Computed values

Compound; Space group; Case; Theory; Remark; Result; experiment
Ti2CuGe; No. 123; with the lattice vectors of Ti2CuSn; HSE12s; -; calculated band gap 0.00 eV; -
HfRh2Pt; No. 123; with the lattice vectors of HfRh2Ni; HSE12; -; calculated band gap 0.00 eV; -
ScZrSi2As2; No. 99; -; HSE06 hybrid DFT; -; volume 18.0 Å3/atom; -
NbTi5C6; No. 164; +1.5% strain applied along the [0001] axis; HISS; -; "density of electronic states g(E) within roughly 0.4 eV on either side of the Fermi level 0.140 states/eV per atom; energy difference ΔE with respect to the unstrained lattice 3.969 meV per atom; uniaxial normal stress (compression negative) 8.316 GPa"; -
Ti2Ag; No. 139; -; AM05; -; volume 16.6 Å3/atom; -
Cs2KLaI6; Fm-3m; -; r2SCAN meta-GGA; doubtful; m_h* (harmonic average over directions) 1.411 mₑ; -
CO2; C2/c; -; r2SCAN+D3(BJ); without LO-TO splitting; highest-frequency Γ mode without LO–TO splitting 2408 cm^-1; CO2 (alpha-CO2 (cubic), Pa-3): highest zone-centre phonon 2344 cm⁻¹ (film, 65 K, infrared transmission spectroscopy)
CaCu4As2; No. 166; -; r2SCAN meta-GGA; -; density of electronic states g(E) within roughly 0.2 eV on either side of the Fermi level 0.189 states/eV per atom; -
GeZr2S3Se3; P3m1; +1.5% biaxial strain in the (10-10) plane; DFT-LDA; -; volume 21.9 Å3/atom; -
paramontroseite VO2; No. 62; -; PET-OMat-S (machine-learned potential); doubtful: it relaxed to a cell whose proportions differ from the given one's by over 8%; lowest optical-branch frequency at the BZ center (negative for an imaginary mode) 85.12 cm^-1; -
Zn5Se4Te; No. 119; (100) biaxial strain, ε = -2%; PET-OMAD-S+D3(BJ) (machine-learned potential); without LO-TO splitting; highest-frequency Γ mode without LO–TO splitting 245 cm^-1; -
MgMoPt6; No. 123; -; EAM (force field); -; incompressibility 202 GPa; -
BaMgAsH; No. 129; -; HSE06 hybrid DFT; -; calculated band gap 1.99 eV; -
ZnAlInTiO6; No. 146; -; LDA+U; -; incompressibility 204 GPa; -
TiS; P63/mmc; +1.5% shear strain between [11-20] and [1-100]; vdW-DF2; -; "density of electronic states g(E) within roughly 0.2 eV on either side of the Fermi level 0.862 states/eV per atom; mean Fermi speed 2.351 10⁵ m/s; energy difference ΔE with respect to the unstrained lattice 0.364 meV per atom; shearing stress 0.583 GPa"; -
In2MnHgF6; Fm-3m; -; DFT (PBEsol); -; volume 18.4 Å3/atom; -